Simulation summary

| compound | symmetry | system | functional | remark | result | experiment |
|---|---|---|---|---|---|---|
| plutonium(III) bromide | - | 2D form | PBEsol+SOC | doubtful | work function 5.21 eV | - |
| Ga3AlP2SbAs | P1 | at 2 GPa | DFT-PBEsol | - | mean electron effective mass 0.12 electron masses | - |
| Hf-Zn-Al compound Hf2ZnAl | Pmmm | - | DFT-r2SCAN | - | density of states within about 0.2 eV of the Fermi level 0.655 states/eV per atom; mean Fermi velocity 3.557 10⁵ m/s | - |
| Hf2OsSi2 (hafnium osmium silicide) | C2/m | - | DFT-PBEsol | - | density of states within about 0.2 eV of the Fermi level 0.385 states/eV per atom | - |
| wolframite-type manganese(II) molybdate | - | - | DFT-r2SCAN | not the ground state | onset of strong absorption (10 per μm) 1.343 eV; reflectance at 589 nm 28.90 %; refractive index at 589 nm 2.709; extinction coefficient at 589 nm 1.218; refractive index at 193 nm 1.843; extinction coefficient at 193 nm 1.336 | MnMoO4 (C2/m): refractive index = 2.11 (mean index, strongly birefringent) |
| Ba-Zn-Cd-Ga compound BaZnCdGa2 | Imm2 | in the BaZnInGa2 lattice | DFT-PBEsol | - | computed band gap 0.00 eV | - |
| Ba2Pt2Pd2As3 (barium platinum palladium arsenide) | I-4m2 | - | HSE12s | - | volume 21.9 Å³ per atom | - |
| NaCaScF6 | P3 | - | DFT-HSE06 | - | formation energy -3.81 eV per atom | - |
| HfPdSb (hafnium palladium antimonide) | P-62m | +0.5% equibiaxial strain in (0001) | DFT-PBEsol | - | volume 19.1 Å³ per atom | - |
| Si3As4 | P-43m | -1.5% uniaxial strain along [111] | DFT-r2SCAN | - | energy relative to the unstrained cell 2.111 meV/atom; uniaxial stress, positive in tension -2.068 GPa | - |
| Rh-Cu-Ni-Al compound Rh2CuNiAl2 | Cmmm | - | DFT-PBEsol | - | volume 15.1 Å³ per atom | - |
| BaHfS4 | C2/c | - | DFT-PBEsol | - | volume 28.9 Å³ per atom | - |
| SrCr2O5 | P21/m | - | DFT-HSE06 | - | computed band gap 2.65 eV | - |
| Sc4FeSeS2 | P2/m | - | DFT-PBEsol | - | density of states within about 0.2 eV of the Fermi level 0.344 states/eV per atom; shear modulus (Hill average) 52.29 GPa; Young's modulus (Hill average) 131.4 GPa; Poisson's ratio (Hill average) 0.257; longitudinal speed of sound in a polycrystal 6.049 km/s; transverse speed of sound in a polycrystal 3.461 km/s | - |
| Ta-Mo compound Ta3Mo5 | Imm2 | +2% equibiaxial strain in (100) | DFT-r2SCAN | - | lattice constant a 3.163 Å; lattice constant b 4.613 Å; lattice constant c 18.52 Å; density 12.57 g/cm³; mean distance to the nearest neighbour 2.761 Å; shortest distance from Ta to its first shell of neighbours 2.746 Å | - |
| Cs2Sr2PAs | P4mm | - | DFT-HSE06 | - | bulk modulus 19 GPa | - |
| BaYCuNiO5 | P4mm | - | PBEsol+DMFT | - | largest lasting moment of a d shell in the paramagnet 1.027 μB; largest instantaneous moment of a d shell 1.529 μB; mass enhancement of the quasiparticles 3.362 | - |
| TaGe (tantalum germanide) | Cmmm | - | DFT-PBEsol | - | volume 18.8 Å³ per atom | - |
| Pb3CdSnS5 (lead cadmium tin sulfide) | R3m | - | DFT-HSE06 | - | formation energy -0.51 eV per atom | - |
| Mo4SiGe | Pmc2_1 | - | MACE-MPA-0 (machine-learned potential) | - | bulk modulus 238 GPa | - |
| Mo-Ni compound Mo4Ni | Fmmm | - | SOGGA | - | density of states within about 0.2 eV of the Fermi level 0.706 states/eV per atom | - |
| Fe4Ni5 | I4/m | at 15 GPa | DFT-PBEsol | - | volume 10.2 Å³ per atom | - |
| HfWV2C4 (hafnium tungsten vanadium carbide) | C2/m | - | r2SCAN+D3(BJ) | - | formation energy -0.52 eV per atom | - |
| Ca2CuGe2 (calcium copper germanide) | C2/m | +1% axial strain in the [100] direction | DFT-r2SCAN | - | volume 21.4 Å³ per atom | - |
| Ca2PtAu | Amm2 | -1.2% uniaxial strain along [100] | vdW-DF2 | - | volume 25.8 Å³ per atom | - |
| cubic nickel monoxide | - | - | DFT-r2SCAN | not the ground state; without LO-TO splitting | highest zone-center phonon frequency 270 cm⁻¹ | highest zone-centre phonon = 399 cm⁻¹ (at room temperature, by infrared reflectivity, on a single crystal) |
| SnWO5 (tin tungsten oxide) | C2 | +3% axial strain in the [010] direction | DFT-r2SCAN | - | volume 12.1 Å³ per atom | - |
| Pb2CaNBi | P4/mmm | - | PET-OMat-S (machine-learned potential) | without LO-TO splitting | highest zone-center phonon frequency 365 cm⁻¹ | - |
| VPd5Te | P4/mmm | -1.5% uniaxial strain along [001] | DFT-HSE06 | - | largest spin moment on one atom 1.945 μB | - |
| SrMnZnAs | P4/nmm | - | DFT-PBEsol | without LO-TO splitting | highest zone-center phonon frequency 312 cm⁻¹ | - |
| SnSi3O6 | R3 | - | DFT (LDA) | doubtful: it includes the strain energy of another functional's geometry | formation energy -2.00 eV per atom | - |
| Cs2HI | P4/mbm | +0.5% equibiaxial strain in (001) | PET-OMAD-S+D3(BJ) (machine-learned potential) | - | energy relative to the unstrained cell 0.146 meV/atom; mean in-plane stress, positive in tension 0.122 GPa | - |